Computed values

ordered Zr0.5Ti0.5Si2 (space group F222, orthorhombic) | WC | density of states N(E) averaged over approximately E_F ± 0.4 eV 0.340 states/eV per atom
Nb2TaC3 (10-10) (space group P-3m1, trigonal), 8.2 Å film | PBEsol | ⟨d_NN⟩ 2.083 Å | height difference between the highest and lowest nuclei in the film 6.960 Å | smallest interatomic separation 2.011 Å
ordered In0.5Ga0.25Al0.25Sb0.75As0.25 (space group Cm, monoclinic) | PBEsol | ΔH_f -0.12 eV atom⁻¹
WAl6O12 (space group R-3, rhombohedral) | r2SCAN (remark: doubtful: it includes the strain energy of another functional's geometry) | ΔH_f -3.01 eV atom⁻¹
face-centered cubic Au (111), 4.7 Å film | revPBE | density of states N(E) averaged over approximately E_F ± 0.2 eV 0.309 states/eV per atom
SnIn4 (010) (space group C2/m, monoclinic), 7.1 Å film | LDA | density of states N(E) averaged over approximately E_F ± 0.2 eV 0.596 states/eV per atom
Pb6S5Se (110) (space group P2/m, monoclinic), 7.4 Å film | PBE | theoretical minimum direct energy gap 1.059 eV
In5NP3As (space group Imm2, orthorhombic) | HSE06 | theoretical bandgap energy 0.52 eV
ordered Sn0.5Ge0.5Bi2Se2Te2, neutral Sn antisite on the Bi site (Sn_Bi) (site 2 of 4) in a sheet, 28-atom cell | r2SCAN (remark: doubtful) | WF 5.23 eV
Al8Cu3Ru (space group C222, orthorhombic), Li on the Cu site (Li_Cu) (site 2 of 3), 1 in 9 | LDA | cell length a 4.893 Å | length of lattice vector b 8.368 Å | lattice parameter c 8.512 Å | mean distance between the dopant and its 10 nearest neighbours 2.569 Å | relative change in volume per atom 0.525 %
low cristobalite (SiO2), (001) surface, 8.9 Å film | HSEsol | theoretical minimum direct energy gap 5.318 eV [lab value: bulk SiO2 (P42/mnm): optical gap 8.75 eV (single crystal, 290 K, optical absorption threshold)]
LiNbO3-type TiMnO3, Fe on the Mn site (Fe_Mn), 1 in 8 | TPSS | net spin magnetic moment per cell 1.002 Bohr magnetons | highest spin moment of any atom 4.179 Bohr magnetons